Simulation summary

r2SCAN predicts that the (11-20) facet of Hf2GeN (P63/mmc) (6.4 Å slab) has a mean nearest-neighbour distance of 2.287 angstrom, a geometric slab thickness excluding atomic radii of 5.042 angstrom and a minimum distance between any two atoms of 2.087 angstrom.

LDA predicts that MgSc2Al9 (P4/mmm) has an electronic density of states near the Fermi level (within about 0.4 eV) of 0.387 states/eV per atom.

r2SCAN predicts that the (0001) facet of RhCu3Ga3 (P63/m) (8.2 Å slab) has an electronic density of states near the Fermi level (within about 0.2 eV) of 0.329 states/eV per atom.

r2SCAN gives hexagonal Laves phase YbOs2 a lattice constant a of 5.271 angstrom and a cell length c of 8.690 angstrom. Measurements on YbOs2 (P63/mmc) find a = 5.268, c = 8.69 Å (MgZn2 type (C14)).

r2SCAN predicts that a (110)-oriented slab of SrCaAuAg (thickness t ≈ 8 Å) has an electronic density of states near the Fermi level (within about 0.2 eV) of 0.698 states/eV per atom.

vdW-DF-cx gives the (100) surface of La4Pd2Ag5 (P2/m) (14.8 Å film) a work function Φ of 3.11 eV.

r2SCAN predicts that TiV2C (Cmcm) has an electronic density of states near the Fermi level (within about 0.2 eV) of 0.653 states/eV per atom.

HISS+SOC predicts that the (100) facet of BaZnO2 (Pnma) (9.0 Å slab) has an E_vac − E_VBM of 4.26 eV.

r²SCAN+rVV10 gives LaPtAs (P63/mmc) an electronic density of states near the Fermi level (within about 0.4 eV) of 0.306 states/eV per atom.

r2SCAN predicts that the (100) surface of KSnH (Ama2) (9.3 Å film) has a γ_surf of 0.45 J/m^2.

r2SCAN gives Hg2B23P10As10Sb5 (P1) (two dopants in close proximity) a defect pairing energy (negative when pairing is favourable) of -1.928 eV.

HSE06 gives the (001) facet of TiGa (I41/amd) (19.2 Å slab) (remark: doubtful: it includes the strain energy of another functional's geometry) a γ_surf of 1.48 J/m^2.

PBEsol predicts that the (110) facet of Ga2NP (Pmc21) (6.1 Å slab) has a calculated band-gap energy of 1.80 eV.

PET-MAD-S 1.6 (machine-learned potential) predicts that HfAgGe2 (P4/nmm) (remark: without LO-TO splitting) has an ω_max(Γ) of 202 cm^-1.

r²SCAN+D3(BJ) gives C substituting for S in 2H-WS2 (P63/mmc) (1 in 16) a substitutional energy of 3.86 eV.

PBEsol predicts that Pt2Ni3 (Pm) has a cell volume per atom of 12.5 Å3/atom.

GW (G0W0 from r²SCAN) predicts that the neutral H interstitial in Ca5CoO6 (C2/m) (36-atom supercell) (remark: doubtful) has a calculated max. energy gap near E_F of 2.122 eV.

r2SCAN predicts that Ga4AlP3As2 (R3m) has a cell volume per atom of 21.3 Å3/atom.

SevenNet-l3i5+D3(BJ) (machine-learned potential) predicts that the (100) facet of Sr2Ca2SbBiO (I4mm) (4.8 Å slab) has a γ_surf of 0.74 J/m^2.

HSE06 gives a substitutional Sb impurity at the P site (site 6 of 7) in In5Al3P7As (R3m) (1-in-28 replacement) a calculated max. energy gap near E_F of 1.301 eV and a calculated highest occupied to lowest unoccupied eigenvalue gap of 1.301 eV.

N12 predicts that neutral antisite Bi on the Ag sublattice in Ag4InBi (F-43m) (24-atom supercell) has a calculated highest occupied to lowest unoccupied eigenvalue gap of 0.000 eV.

SG4 gives the (11-20) facet of KBiSTe (R3m) (6.4 Å slab) a calculated lowest direct bandgap of 1.111 eV.

r2SCAN predicts that a neutral missing Cd atom in CdSiAs2 (P-4m2) (32-atom supercell) has an electronic density of states near the Fermi level (within about 0.4 eV) of 0.247 states/eV per atom.

vdW-DF3-opt1 gives the (110) surface of Y2TeSe (P4mm) (8.7 Å film) an electronic density of states near the Fermi level (within about 0.2 eV) of 0.479 states/eV per atom.

PBEsol predicts that Mn3CrPt12 (Im-3m) has a formation energy per atom of -0.29 eV/atom.

BEEF-vdW gives the (100) facet of CaCu2P2 (P4/nmm) (4.0 Å slab) a work function Φ of 4.25 eV.

PBEsol gives melilite-type Sr2ZnGe2OS6 a cell volume per atom of 22.4 Å3/atom. In experiments on it, the volume is 22.92 Å³/atom (293 K, diffraction).

HSE06+D3(BJ) predicts that a substitutional La impurity at the Ta site (site 2 of 2) in monoclinic TaTe2 (C2/m) (dopant: La, 5.56%) (remark: doubtful: the cells may differ in a second way, such as a distortion that only some of them made, so their differences needn't come from the stated change) has an electronic density of states near the Fermi level (within about 0.4 eV) of 0.284 states/eV per atom.

MS0 gives a neutral missing Mg atom (12-fold site) in Mg2ZrRh (P4mm) (32-atom supercell, elemental reference states) (remark: doubtful: it includes the strain energy of another functional's geometry) an energy of formation of 1.40 eV.

r2SCAN predicts that Ti substituting for Mg in MgGeAs2 (I-42d) (1 in 8) has a total spin magnetic moment of the cell of 2 μB and a highest spin magnetic moment among all atomic sites of 1.336 μB.

HISS gives the (11-20) surface of Co3Zn (R-3m) (7.5 Å film) (remark: doubtful: it includes the strain energy of another functional's geometry) a γ_surf of 1.68 J/m^2.

PET-OMat-S (machine-learned potential) predicts that Ga6PNAs3Sb (Pm) has a cell volume per atom of 21.8 Å3/atom.